We ran HSE on TaNb5S6 [#162] ((0001) biaxial strain, ε = +3%) (remark: without LO-TO splitting) and found that its highest zone-center phonon is 379 cm-1.
We ran r²SCAN on Ba2SrPd6Sn3 [#12] and found that its bulk modulus is 60 GPa.
We ran DD-RSH-CAM on Bi2O2Se [I4/mmm] (+1.5% uniaxial strain along [001]) and found that its calculated band gap is 1.16 eV.
We ran PBEsol+D3 on Rb3KTe2 [#115] and found that its formation energy is -1.09 eV/atom.
When B2 YCu is calculated with PET-OMAD-S (machine-learned potential), the volume is 20.1 Å³/atom.
When In4AlN2Sb3 [#160] (cell parameters taken from In4AlN2As3) is calculated with HSE, the calculated band gap is 0.00 eV.
When CoRh2Ir [#119] is calculated with SCAN, the calculated band gap is 0.00 eV.
We ran r²SCAN on In5PAs3Sb [#160] and found that its lowest optical phonon at the zone centre (negative if imaginary) is 29.01 cm⁻¹.
When Rb2SnZn2Te4 [#12] is calculated with GGA-PBEsol, the bulk modulus is 23 GPa.
We ran HSE on TiGeSi [#15] and found that its calculated band gap is 0.00 eV.
When ZrTaSeTe3 [#156] ((0001) biaxial strain, ε = +1%) is calculated with vdW-DF3-opt2, the volume is 27.3 Å³/atom.
When LiBiOSe [#129] is calculated with r2SCAN+D3(BJ), the lowest optical phonon at the zone centre (negative if imaginary) is 39.30 cm⁻¹.
We ran PET-MAD-S 1.6 (machine-learned potential) on CdMg4S2Se3 [Imm2] and found that its volume is 25.3 Å³/atom.
We ran PET-OMat-S (machine-learned potential) on WRu2Zn [#225] (at a pressure of 7.5 GPa) and found that its volume is 14.0 Å³/atom.
We ran r²SCAN on GaAlN2 [#160] ((0001) biaxial strain, ε = +2%) and found that its strain normal to the (0001) plane is -0.758 %.
When NbAu4 [I4/m] (-2.4% uniaxial strain along [001], other dimensions held) is calculated with HSE (remark: without LO-TO splitting), the highest zone-center phonon is 173 cm-1.
When AlB4N3P2 [#160] ((0001) biaxial strain, ε = -2%) is calculated with r²SCAN, the lattice constant a is 2.902 Å, the lattice constant c is 36.27 Å, the density is 3.281 g/cm³, the mean distance to the nearest neighbour is 1.704 Å, the shortest distance from B to its first shell of neighbours is 1.542 Å and the longest distance from B to its first shell of neighbours is 1.958 Å.
We ran GGA-PBEsol on Ba3PbTa2O9 [P-3m1] and found that its lowest optical phonon at the zone centre (negative if imaginary) is -111.9 cm⁻¹, its mean electronic relative permittivity is 5.128, its long-wavelength refractive index (mean over directions) is 2.264 and its birefringence (extraordinary less ordinary index) is -0.050.
We ran r²SCAN on BaNi2As2 [#164] and found that its resistivity at 300 K is 19.2 μΩ cm. When BaNi2As2 (I4/mmm) is measured, the resistivity is 70 μΩ cm (in the basal plane, 295 K, four-probe).
We ran HSE on gamma′-trinickel aluminide (+1% uniaxial deformation along [001]) and found that its calculated band gap is 0.00 eV. Experiment gives unstrained Ni3Al (Cu3Au type, Pm-3m) a band gap of 0 eV (a metal, no gap).
When Rb3AgBr2 [#139] (cell parameters taken from Cs3AgBr2) is calculated with HSE, the mean distance to the nearest neighbour is 3.601 Å and the mean distance from the Rb site to its 6 nearest neighbours is 3.741 Å.
We ran DFT-LDA on Ag2CdSiSe4 [I-42m] and found that its elastic constant C33 is 80.51 GPa, its elastic constant C44 is 13.88 GPa, its Poisson's ratio (Hill average) is 0.411, its longitudinal speed of sound in a polycrystal is 3.819 km/s, its transverse speed of sound in a polycrystal is 1.484 km/s and its elastic Debye temperature is 172.0 K.
When MgCd2HgTe4 [#6] (at a pressure of 4 GPa) is calculated with BEEF-vdW, the volume is 33.4 Å³/atom.
We ran DFT-LDA on CaScNi2Ga2 [#164] and found that its formation energy is -0.58 eV/atom.
We ran r2SCAN+rVV10 on iron monoaluminide [#74] and found that its volume is 12.6 Å³/atom. In the lab, FeAl (Pm-3m) shows a volume of 12.32 Å³/atom (diffraction).
We ran AM05 on VRh2Sn [I4/mmm] and found that its density of states within about 0.4 eV of the Fermi level is 0.913 states/eV per atom, its spin polarisation near the Fermi level is 53.52 % and its largest spin moment on one atom is 1.169 μB.
When HgMg2S2Te [#156] is calculated with PET-MAD-S 1.6 (machine-learned potential) (remark: without LO-TO splitting), the highest zone-center phonon is 377 cm-1.
When Ge2Ga2Se5 [#160] is calculated with r2SCAN+rVV10, the density of states within about 0.2 eV of the Fermi level is 0.138 states/eV per atom.
We ran PET-OMAD-S (machine-learned potential) on Ba2IrCu [R3m] (+1.5% biaxial strain in the (0001) plane, other dimensions held) and found that its energy relative to the unstrained cell is 4.064 meV/atom and its mean in-plane stress, positive in tension is 1.210 GPa.
We ran GGA-PBEsol on CdGa4P4Se [#160] and found that its electron effective mass is 0.10 m_e.
When Ti5Te [#65] (at a pressure of 12 GPa) is calculated with GGA-PBEsol, the density of states within about 0.2 eV of the Fermi level is 1.327 states/eV per atom.
When CuIn2SbSe2 [I-4m2] is calculated with SOGGA (remark: without LO-TO splitting), the highest zone-center phonon is 201 cm-1.